Calculated properties

tetragonal intermetallic CoNi3Al4 (P4/mmm), under biaxial strain of +0.75% in the (001) plane; DFT-PBEsol; volume: 11.7 Å3/atom
tetragonal magnesium zinc oxide (MgZn3O4) (I-42m), under biaxial strain of +1.2% in the (001) plane; PBE0@PBE; calculated minimum vertical band gap: 3.776 eV; vs measured: Mg0.25Zn0.75O (alloy, wurtzite, P63mc): band gap = 3.8 eV (film, 300 K, optical absorption)
cubic perovskite barium titanate, initialized in Pm-3m symmetry; rigid-ion Morse (force field); Voigt–Reuss–Hill shear modulus: 87.76 GPa; E_Hill: 223.2 GPa; second-order elastic constant C11: 227.5 GPa; second-order elastic constant C12: 130.5 GPa; second-order elastic constant C44: 130.5 GPa; ν (Hill average): 0.272; vs measured: Young's modulus = 120 GPa (cubic, ceramic, above Tc), C11 = 214 GPa (cubic), C12 = 140 GPa (cubic), C44 = 108 GPa (cubic, single crystal, paraelectric phase); BaTiO3 (P4mm): Poisson's ratio = 0.3 (ceramic, poled, 5.55 g/cm3); BaTiO3 (tetragonal, P4mm): shear modulus = 67 GPa (293 K, polycrystal average from single-crystal data)
η-Hf3N2 (R-3m), -1% uniaxial strain along [0001]; RPBE; electronic DOS in a window of about ±0.2 eV centered on the Fermi energy: 0.286 states/eV per atom; energy difference ΔE with respect to the unstrained lattice: 1.288 meV atom⁻¹; σ (uniaxial, tension positive): -3.132 GPa
SnMgO2, sheet, -1% biaxial strain in its plane; DFT-PBE; energy difference ΔE with respect to the unstrained lattice: 1.126 meV atom⁻¹; avg. in-plane σ2D (tension > 0): -1.009 N/m
Ba2TiSnO6 (P4/mmm); DFT-PBE (remark: doubtful); harmonic average of the effective mass of holes over crystal directions: 1.114 m_e
monoclinic Sn4S2TeSe (Pm); GW (G0W0 from PBEsol); calculated bandgap: 0.52 eV
monoclinic lanthanum niobate, under biaxial strain of +3% in the (001) plane; optB88-vdW (remark: doubtful); volume: 14.5 Å3/atom; vs measured: unstrained LaNbO4 (C2/c): volume = 13.95 Å³/atom (diffraction)
orthorhombic tantalum niobium phosphide (TaNbP2) (Imm2), under biaxial strain of +0.5% in the (001) plane; DFT-PBEsol; volume: 15.6 Å3/atom
tetragonal vanadium niobium molybdenum oxide (VNbMo2O10) (P4mm); DFT-PBE; largest local magnetic moment (spin contribution): 0.545 μB
monoclinic Cs4N3Cl3 (Cm); DFT-PBEsol; average distance from the N site to the atoms in its nearest-neighbour shell: 1.300 Å
tetragonal intermetallic V4Ag5 (I4/mmm), using the V4Zn5 cell parameters; DFT-PBEsol; calculated bandgap: 0.00 eV